First-principles data

We ran MACE-MPA-0 (machine-learned potential) on YAl2 [Fd-3m] and found that its V/N is 20.4 A^3/atom.
When PdPt2Ni8 [C2/m] is calculated with EAM (force field), the V/N is 11.8 A^3/atom.
When Y5Mo2O12 [C2/m] (+3% [100] uniaxial strain) is calculated with SevenNet-0 (machine-learned potential), the V/N is 13.8 A^3/atom. When unstrained Y5Mo2O12 (C2/m) is measured, the volume is 13.10 Å³/atom (diffraction).
When B1 CdO is calculated with DFT (r2SCAN), the V/N is 13.2 A^3/atom. As measured, it has a volume of 12.95 Å³/atom (diffraction).
We ran rVV10 on C6H8N8O8 [C2/m] (at 3 GPa) and found that its V/N is 8.6 A^3/atom. Measurements on C6H8N8O8 (C2/m) at ambient pressure find a volume of 9.69 Å³/atom (294 K, diffraction).
We ran SevenNet-l3i5+D3(BJ) (machine-learned potential) on gamma-GaSe [R3m] (+0.5% [11-20] uniaxial strain) and found that its V/N is 24.6 A^3/atom. In the lab, unstrained GaSe (P63/mmc) shows a volume of 24.24 Å³/atom (diffraction).
We ran DFT (r2SCAN) on 2H-LiTaS2 [P63/mmc] (-0.5% [1-100] uniaxial strain) and found that its V/N is 15.6 A^3/atom.
When TiGaBr6 [R-3] is calculated with DFT (PBEsol), the V/N is 25.9 A^3/atom.
We ran DFT (PBEsol) on Zr3TiSb2As2 [P-6m2] and found that its V/N is 20.9 A^3/atom.
When 15R-ZnS [R3m] is calculated with hybrid DFT (HSE06), the V/N is 20.0 A^3/atom. As measured, ZnS (R3m) has a volume of 19.85 Å³/atom (15-layer polytype, diffraction).
When HfWSe4 [P2/m] (+1.5% equibiaxial strain in (001)) is calculated with rVV10, the V/N is 23.6 A^3/atom.
We ran TPSS on θ-TaN [P-6m2] and found that its V/N is 10.9 A^3/atom. As measured, it has a volume of 10.78 Å³/atom (diffraction).
We ran DFT (r2SCAN) on Pt4Cu3 [R3] and found that its V/N is 13.9 A^3/atom.
When Cd3Sn3S4Se2 [C2/m] is calculated with DFT (PBEsol), the V/N is 22.7 A^3/atom.
We ran PET-OMAD-S (machine-learned potential) on ZnIrBr6 [R-3] and found that its V/N is 24.1 A^3/atom.
When CrTaF6 [I4/mmm] is calculated with DFT (PBEsol), the V/N is 17.4 A^3/atom.